InGaS3 [Cc] | DFT (PBEsol) | volume 23.7 Å³/atom
CoPt3 [R-3m] | DFT (r2SCAN) | volume 14.4 Å³/atom; vs expt.: CoPt3 (Pm-3m): volume 14.06 Å³/atom (diffraction)
ordered GeGaBiSe0.25S0.75 [P3m1] | rev-vdW-DF2 | volume 27.2 Å³/atom
In3SbTe2 [C2/c] | SevenNet-l3i5 (machine-learned potential) | volume 30.1 Å³/atom
CoSI [C2/m] | r²SCAN+rVV10 | volume 21.8 Å³/atom
BaPb2Nb2O8 [R3m] | DFT (PBEsol) | volume 16.6 Å³/atom
Hg3Zn2Te5 [Imm2] | PET-OMat-S (machine-learned potential) | volume 33.8 Å³/atom
ordered Pd5SnTe1.5Se0.5 [Amm2] | rev-vdW-DF2 | volume 19.5 Å³/atom
CuAuAgIn2Sn [Pmm2] | PET-OMAD-S (machine-learned potential) | volume 21.1 Å³/atom
ordered Ba2Al0.5In0.5SnAs [Pm] | DFT (r2SCAN) | volume 37.4 Å³/atom
Mo3VSe5Te3 [Pm] | rev-vdW-DF2 | volume 22.3 Å³/atom
VHf2Se4S2 [C2/m] | rVV10 | volume 23.2 Å³/atom
Ta3W [R-3m] | PET-MAD-S 1.6 (machine-learned potential) | volume 17.4 Å³/atom
Ag2SiS3 [Cmc21] | DFT (PBEsol) | volume 20.5 Å³/atom
LaRhAgGa2 [P4/nmm] | DFT (r2SCAN) | volume 20.0 Å³/atom
LuScCu2O2Se2 [P4mm] | SevenNet-0 (machine-learned potential) | volume 15.3 Å³/atom
Sn3CuAg2 [R-3c] | r²SCAN+SOC | volume 21.6 Å³/atom
Y3Pd3Ag2 [P63/mcm] | DFT (r2SCAN) | volume 21.5 Å³/atom
Sr2OPo [P4/nmm] | hybrid DFT (HSE06) | volume 28.2 Å³/atom
SiTe [Cmc21] | rVV10 | volume 29.2 Å³/atom
U2Ni2Sn [P4/mbm] | DFT (r2SCAN) | volume 18.5 Å³/atom
Ba6Se4S [C2/m] | SOGGA11 | volume 39.5 Å³/atom
K2Hf2Br5Cl [Amm2] | MACE-MPA-0 (machine-learned potential) | volume 31.4 Å³/atom
Ga2PSb [C2/m] | DFT (PBEsol) | volume 19.7 Å³/atom
AgAl2In3Se8 [P-4] | PET-OMAD-S+D3(BJ) (machine-learned potential) | volume 24.8 Å³/atom
Mg3PdAu [Cmcm] | DFT (PBEsol) | volume 17.3 Å³/atom
V2Se [P4/nmm] | rev-vdW-DF2 | volume 15.7 Å³/atom
ordered In0.5Ga0.5As0.5Sb0.5 [Cm] | r²SCAN+D3(BJ)-ATM | volume 28.3 Å³/atom
ordered Cd0.75Zn0.25S0.5Te0.5 [P3m1] | DFT (r2SCAN) | volume 28.5 Å³/atom
Cu2ZrS3 [C2/m] | DFT (r2SCAN) | volume 18.8 Å³/atom
ordered In0.25Al0.625Ga0.125Te0.5S0.5 [Cm] | HSE06+D3 | volume 27.3 Å³/atom
RbLiSnCl6 [P312] | r²SCAN+D3(BJ) | volume 29.2 Å³/atom